First-principles data

Compound & Space group & System & Theory & Remark & Ionization potential (IP) [eV] & lab value \\
\hline
MoS2Se2W & - & ultrathin sheet & HSE12s & doubtful & 5.66 & - \\
Cd2P4SiSn & #82 & (100) face, 14.4 Å thick & MS1 & - & 5.12 & - \\
ilmenite-type CaO3Sn & - & (10-11) face, 4.5 Å thick & HISS+SOC & - & 6.09 & CaO3Sn (Pnma): ionisation energy = 8.207 eV (film, 17 nm, in situ UPS) \\
H4PdRb2 & #136 & (100) face, 14.5 Å thick & HISS & - & 5.62 & - \\
CdSnO2 & P21/m & (001) surface, 15.3 Å film & HSE06 & - & 5.53 & - \\
Cd2Te3Zn & #5 & (100) face, 20.2 Å thick & GAM & - & 5.16 & - \\
AgCs3K2Sb2 & #166 & (11-20) face, 9.3 Å thick & PBEsol & - & 2.61 & - \\
Co2NiSi2Ti & #31 & (100) face, 3.6 Å thick & LDA & - & 4.12 & - \\
Ga4P3Sb & #121 & (100) face, 14.0 Å thick & r2SCAN & - & 4.75 & - \\
Ge4S4SnTe & #160 & (11-20) face, 5.8 Å thick & PBEsol & - & 4.72 & - \\
InGa4AlSb6 & Cm & (010) surface, 13.1 Å film & r2SCAN & - & 4.94 & - \\
Ga3AlPAs3 & P3m1 & (11-20) surface, 5.9 Å film & r2SCAN & - & 5.68 & - \\